Simulation summary

* Al$_{3}$N$_{2}$As in Cmc2$_{1}$, no. 36: PET-OMAD-S (machine-learned potential) volume 13 Å³/atom
* Mo$_{2}$Pd$_{2}$GeSi in Pmc2$_{1}$, no. 26: PBEsol bulk modulus 222 GPa
* GeSi6C in Amm2: PET-MAD-S 1.6 (machine-learned potential) formation energy 0.2 eV/atom
* Cu$_{3}$GeO$_{4}$ in I$\bar{4}$2m, no. 121: TM (remark: doubtful: it includes the strain energy of another functional's geometry) formation energy -0.8 eV/atom
* Y2SO6 in I-42m: revTPSS formation energy -2.7 eV/atom
* AlB$_{4}$N$_{5}$ in I$\bar{4}$m2, no. 119, -1% equibiaxial strain in (100): LAK volume 7 Å³/atom
* Nb2Mo2CN3 in P3m1, +2.4% uniaxial strain along [0001]: r2SCAN mean transverse strain -0.592 %
* Na$_{2}$LiCu$_{3}$Ge$_{6}$ in R32, no. 155: optB86b-vdW (remark: doubtful: it includes the strain energy of another functional's geometry) formation energy 0.1 eV/atom
* IrAsF$_{6}$ in R$\bar{3}$, no. 148: PBEsol elastic constant C13 31.11 GPa, elastic constant C33 69.59 GPa, elastic constant C44 43.52 GPa, Poisson's ratio (Hill average) 0.208, longitudinal speed of sound in a polycrystal 3.185 km/s, transverse speed of sound in a polycrystal 1.933 km/s
* LiGaSe$_{2}$ in P$\bar{4}$m2, no. 115: r2SCAN0 calculated band gap 3.3 eV [experimental value: LiGaSe2 (Pna21): band gap 3.3 eV (powder, diffuse reflectance)]
* BaSrNi$_{2}$Zn$_{2}$Ge$_{4}$ in C222, no. 21, external pressure of 4 GPa: r2SCAN volume 18 Å³/atom
* Sc$_{2}$Ge$_{2}$O$_{7}$ in C2/m, no. 12, external pressure of 9 GPa: r2SCAN volume 12 Å³/atom
* Co4NiVS8 in R3m, +3% biaxial strain in the (0001) plane, other dimensions held: PBEsol density of states within about 0.4 eV of the Fermi level 0.519 states/eV per atom, spin polarisation near the Fermi level -16.13 %, largest spin moment on one atom 1.300 μB, energy relative to the unstrained cell 23.65 meV/atom, mean in-plane stress, positive in tension 8.294 GPa
* Ba$_{2}$WAuO$_{6}$ in C2/m, no. 12: PET-OMat-S (machine-learned potential) lowest optical phonon at the zone centre (negative if imaginary) 86.90 cm⁻¹
* MoReS4 in P21/m, at 8 GPa: r2SCAN+rVV10 density of states within about 0.4 eV of the Fermi level 0.268 states/eV per atom
* BeAu$_{2}$F$_{4}$ in I$\bar{4}$2m, no. 121: TASK electron effective mass 0.67 m_e